Al₃Sb₂As (No. 8) by r2SCAN+SOC -> calculated band gap 0.82 eV
CuAgGeS₂Te (No. 8), biaxially strained by +1.5% in the (010) plane by HSE06 -> calculated band gap 1.16 eV
LaAuZn2Ge (Fmm2) by HSE06 -> calculated band gap 0.00 eV
InAu2Bi (Pm), at 4 GPa by HSE06 (remark: doubtful: it relaxed to a cell whose proportions differ from the given one's by over 8%) -> calculated band gap 0.00 eV
K2AcScSe4 (P2/m) by r2SCAN+SOC -> calculated band gap 1.93 eV
InAlTe2 (R-3m) by HSE12s -> calculated band gap 0.00 eV
ScGe₂SbS₅ (No. 8) by r2SCAN+rVV10 -> calculated band gap 1.12 eV
TiCo₂Pt (No. 123) by PBEsol -> calculated band gap 0.00 eV
AgSi (P21/m), on the lattice of MgSi by HSE06 -> calculated band gap 0.00 eV
rock-salt InSe (Fm-3m), +3% uniaxial strain along [001] by r2SCAN-L -> calculated band gap 0.00 eV; vs experimental value: unstrained InSe (phase not stated): band gap 1.26 eV (bulk)
D03 Fe₃Al, biaxially strained by -1% in the (001) plane by r2SCAN -> calculated band gap 0.00 eV; vs experimental value: unstrained Fe3Al (Fm-3m): band gap 0 eV (metallic, no gap)
Ca6HfS8 (Fm-3m) by HISS+SOC -> calculated band gap 3.70 eV
AlInSbBi (Pmm2), -2.4% biaxial strain in the (010) plane, other dimensions held by PBE0 (remark: doubtful: the run may have ended in a false, metastable or unconverged electronic or spin state) -> calculated band gap 0.18 eV
Ti₃MoCuNi (No. 139), biaxially strained by -1% in the (110) plane by PBEsol+DMFT -> calculated band gap 0.00 eV
Cd3Se2S (Cmc21) by r2SCAN -> calculated band gap 1.27 eV
Ga₄Ge₂TeSe (No. 82) by r2SCAN -> calculated band gap 0.63 eV
L12 TaRh₃ (No. 221) by optB88-vdW -> calculated band gap 0.00 eV
NiPd₃In₂ (No. 164) by HSE06 -> calculated band gap 0.00 eV
Ag₂SnGeBr₆ (No. 146), -3% [0001] uniaxial strain by HSE06 -> calculated band gap 3.55 eV
MgScRuCu (No. 216) by HSE12s -> calculated band gap 0.00 eV
FrHO (No. 36) by DD-r2SCANH -> calculated band gap 6.27 eV
HgCd₄SSe₄ (No. 44) by HSE06 -> calculated band gap 1.23 eV
MgAg₂GeS₄ (No. 82), in the unit cell of MgAg₂SnS₄ by LDA -> calculated band gap 0.91 eV
CdInAsS (No. 160), -0.75% [0001] uniaxial strain by r2SCAN+D4 -> calculated band gap 0.56 eV
In4GaAlN6 (P3m1) by optB88-vdW -> calculated band gap 0.15 eV
AgNiP (No. 216), in the unit cell of CuNiP by PBEsol+DMFT -> calculated band gap 0.00 eV
Sb₄GaP₄As (No. 44) by HSE06 -> calculated band gap 0.00 eV
cubic YOF (No. 216) by HSE06 -> calculated band gap 7.47 eV; vs experimental value: YOF (R-3m): band gap 7.2 eV (powder)
GaS (No. 160) by LDA -> calculated band gap 1.28 eV; vs experimental value: GaS (3-layer polytype, R3m): band gap 2.53 eV (nanostructure, optical)
Mg₂Zn₃S₅ (No. 44) by LDA -> calculated band gap 2.29 eV
Ag₁₀InSn (No. 12) by HSE06 -> calculated band gap 0.00 eV
chalcopyrite AgAlSe2 (I-42d), -1% uniaxial strain along [100] by DD-RSH-CAM -> calculated band gap 2.83 eV; vs experimental value: unstrained AgAlSe2 (chalcopyrite, I-42d): band gap 2.55 eV